Calculated properties

crystal	symmetry	case	lab value	functional	remark	result
orthorhombic Sr₂IrPtC₂	Pmmm, orthorhombic	-	-	r2SCAN+SOC	-	density of states within about 0.4 eV of the Fermi energy 0.381 states/eV per atom
Ba2Cu3Ag	Cm	-	-	GGA-PBEsol	-	density of states within about 0.4 eV of the Fermi energy 0.444 states/eV per atom; frequency of the highest optical mode at Γ in the computed cell 173.3 cm^-1; energy of mixing ΔE_mix (reference states: BaAg₂ and BaCu₂, both in space group P6/mmm) 10.23 meV atom⁻¹
trigonal GeSi₅C₅Sn	P3m1, trigonal	P = 5 GPa	-	optB88-vdW	-	density of states within about 0.4 eV of the Fermi energy 0.109 states/eV per atom
hexagonal CoCu	P6₃/mmc, hexagonal	-	-	r²SCAN	-	density of states within about 0.4 eV of the Fermi energy 0.575 states/eV per atom; electron spin polarization in an energy window around EF -49.24 %; maximum site-projected spin moment 1.924 μ_B
orthorhombic MgFeO₄	Pnc2, orthorhombic	-	-	GGA-PBEsol	-	density of states within about 0.4 eV of the Fermi energy 0.394 states/eV per atom; electron spin polarization in an energy window around EF 59.80 %; arithmetic mean of the Voigt and Reuss shear moduli 42.71 GPa; polycrystalline Young's modulus (Hill) 114.7 GPa; maximum site-projected spin moment 1.603 μ_B; Hill-averaged Poisson ratio 0.343
cubic FeAl	Pm3̄m, cubic	-	ordered moment = 0 μB (for Fe)	r2SCAN+SOC	-	density of states within about 0.4 eV of the Fermi energy 1.035 states/eV per atom; maximum site-projected spin moment 0.853 μ_B; largest magnitude of the atomic orbital moment μL 0.049 μ_B
B2 RuAl	Pm-3m	-	-	rMS-RPBEl	-	density of states within about 0.4 eV of the Fermi energy 0.762 states/eV per atom
tetragonal Yb₂AgPtSb₂	P4̄m2, tetragonal	-	-	GGA-PBEsol	doubtful	density of states within about 0.4 eV of the Fermi energy 5.448 states/eV per atom
monoclinic Ta₄CuAgAl₆	C2/m, monoclinic	-	-	GGA-PBEsol	-	density of states within about 0.4 eV of the Fermi energy 0.425 states/eV per atom; arithmetic mean of the Voigt and Reuss shear moduli 79.76 GPa; polycrystalline Young's modulus (Hill) 204.0 GPa; Hill-averaged Poisson ratio 0.279; polycrystalline P-wave velocity 5.282 km s⁻¹; polycrystalline shear wave velocity 2.925 km s⁻¹
tetragonal La₂Rh₄NiPdB₂	I4/mmm, tetragonal	-	-	LAK	-	density of states within about 0.4 eV of the Fermi energy 0.212 states/eV per atom
orthorhombic YPdHgGe₂	F222, orthorhombic	-	-	optPBE-vdW	-	density of states within about 0.4 eV of the Fermi energy 0.316 states/eV per atom
rhombohedral SrPdPt₃Ag	R3m, rhombohedral	-	-	WC	-	density of states within about 0.4 eV of the Fermi energy 0.590 states/eV per atom
orthorhombic Nb₂MoCN₂	Amm2, orthorhombic	-	-	WC	-	density of states within about 0.4 eV of the Fermi energy 0.227 states/eV per atom
orthorhombic Ti₂Nb₂SeS	Imma, orthorhombic	shear strain of +3.38% between the [010] and [001] directions	-	BEEF-vdW	-	density of states within about 0.4 eV of the Fermi energy 0.668 states/eV per atom; strain energy 1.319 meV atom⁻¹; shear stress σs 0.665 GPa
hexagonal TiPdGe	P6̄2m, hexagonal	-	-	HSEsol	-	density of states within about 0.4 eV of the Fermi energy 0.343 states/eV per atom
monoclinic Ga₃AlN₃As	Pm, monoclinic	-	-	GGA-PBEsol	-	density of states within about 0.4 eV of the Fermi energy 0.060 states/eV per atom
cubic ScVF₆	Fm3̄m, cubic	-	-	LDA+U	doubtful: the run may have ended in a false, metastable or unconverged electronic or spin state	density of states within about 0.4 eV of the Fermi energy 0.486 states/eV per atom
tetragonal HfTiPd₆Zn₄	I4/mmm, tetragonal	-	-	optB86b-vdW+SOC	-	density of states within about 0.4 eV of the Fermi energy 0.536 states/eV per atom
monoclinic AuAg₄Sn	Pm, monoclinic	-	-	GGA-PBEsol	-	density of states within about 0.4 eV of the Fermi energy 0.272 states/eV per atom
orthorhombic Ti₃In	Fmmm, orthorhombic	-	-	r²SCAN	doubtful: the average over energy may be far from the value at the Fermi level itself, and can even change the other way	density of states within about 0.4 eV of the Fermi energy 1.013 states/eV per atom
monoclinic Ti₁₀CdIn	C2/m, monoclinic	-2% uniaxial deformation along [100]	-	HSE12	-	density of states within about 0.4 eV of the Fermi energy 0.625 states/eV per atom
trigonal Ba₃Fe₂PbO₉	P3̄m1, trigonal	-	-	vdW-DF2	not the ground state	density of states within about 0.4 eV of the Fermi energy 0.229 states/eV per atom; electron spin polarization in an energy window around EF -12.50 %; maximum site-projected spin moment 3.078 μ_B
YAl	Pm-3m	-	-	LDA	-	density of states within about 0.4 eV of the Fermi energy 0.408 states/eV per atom
tetragonal BaTeSe₂	P4mm, tetragonal	-	-	TPSS	-	density of states within about 0.4 eV of the Fermi energy 0.203 states/eV per atom